Computed values

PBE gives AuCu3-type YSn3 (Pm-3m, no. 221) a mean atomic volume of 26 Å³/atom.
r2SCAN+rVV10 predicts that Si(CN2)2 (silicon dicarbodiimide) (P-4, no. 81) has a mean atomic volume of 17 Å³/atom.
r2SCAN predicts that KW2O6 (P4/m, no. 83) has a mean atomic volume of 13 Å³/atom.
r2SCAN gives PaNi5H (F-43m, no. 216) a mean atomic volume of 12 Å³/atom.
r2SCAN gives YPaC2 (R-3m, no. 166) a mean atomic volume of 17 Å³/atom.
r2SCAN+rVV10 gives Mn3SeS2 (Imm2, no. 44) a mean atomic volume of 22 Å³/atom.
r2SCAN+rVV10 predicts that CaSnP2S6 (Pc, no. 7) has a mean atomic volume of 22 Å³/atom.
HSE06 predicts that LiTl2InF6 (Fm-3m) has a mean atomic volume of 15 Å³/atom.
r2SCAN predicts that HgPb2P2 (P-3m1, no. 164) has a mean atomic volume of 32 Å³/atom.
r2SCAN predicts that BaCdO2 (Cmcm) has a mean atomic volume of 20 Å³/atom. Experiment gives BaCdO2 (Pnma) a volume of 16.86 Å³/atom (diffraction).
PBEsol gives NbAl2B6 (P6/mmm, no. 191) a mean atomic volume of 9 Å³/atom.
r2SCAN+rVV10 gives ordered K0.5Na0.5BeF3 (P1, no. 1) a mean atomic volume of 13 Å³/atom.
r2SCAN predicts that AcHO (R-3m, no. 166) has a mean atomic volume of 18 Å³/atom.
r2SCAN predicts that TiNb2Ge2 (P4/mbm, no. 127) has a mean atomic volume of 16 Å³/atom.
HSE06 predicts that LuTiNbO6 (R3, no. 146) has a mean atomic volume of 13 Å³/atom.
r2SCAN gives RaNbVN4 (I4mm, no. 107) a mean atomic volume of 16 Å³/atom.
r2SCAN gives LaY (P4/mmm, no. 123) a mean atomic volume of 36 Å³/atom.
r2SCAN gives ZnGa2Se4 (zinc gallium selenide) (Pmm2, no. 25) a mean atomic volume of 24 Å³/atom.
r2SCAN+D4 predicts that ordered Ga0.5Al0.5Br2 (I41/a, no. 88) has a mean atomic volume of 31 Å³/atom.
r2SCAN gives Pd2PtCdPb2 (Cmmm) (no spin) a mean atomic volume of 22 Å³/atom.
r2SCAN+rVV10 predicts that Cu2MgTe2 (P-3m1) has a mean atomic volume of 21 Å³/atom.
r2SCAN gives Mn3GeC (Pm-3m, no. 221) a mean atomic volume of 13 Å³/atom. Measurements on Mn3GeC (I4/mcm) find a volume of 11.68 Å³/atom (diffraction).
r2SCAN predicts that Na11Te4F3 (I-4m2, no. 119) has a mean atomic volume of 22 Å³/atom.
r2SCAN gives ZrHS (P4/nmm, no. 129) a mean atomic volume of 14 Å³/atom.
r2SCAN gives LuAuTe2 (P-421m, no. 113) a mean atomic volume of 28 Å³/atom.
r2SCAN+rVV10 gives TlAlTe2 (I4/mcm, no. 140) a mean atomic volume of 31 Å³/atom.
r2SCAN gives Ba5Sn3 (I4/mcm) a mean atomic volume of 44 Å³/atom. In experiments on it, the volume is 42.66 Å³/atom (diffraction).
vdW-DF-cx gives RaPb2Cl6 (P321, no. 150) a mean atomic volume of 28 Å³/atom.
r2SCAN gives TlScBr2F2 (P4/mmm, no. 123) a mean atomic volume of 25 Å³/atom.
r2SCAN+rVV10 gives ordered Rb0.5Na0.5BH4 (R-3m, no. 166) a mean atomic volume of 11 Å³/atom.
r2SCAN+rVV10 predicts that ThCl2 (thorium dichloride) (P-3m1, no. 164) has a mean atomic volume of 26 Å³/atom.
HSE06 gives Pb2ScSbO6 (lead scandium antimonate) (P312, no. 149) a mean atomic volume of 23 Å³/atom.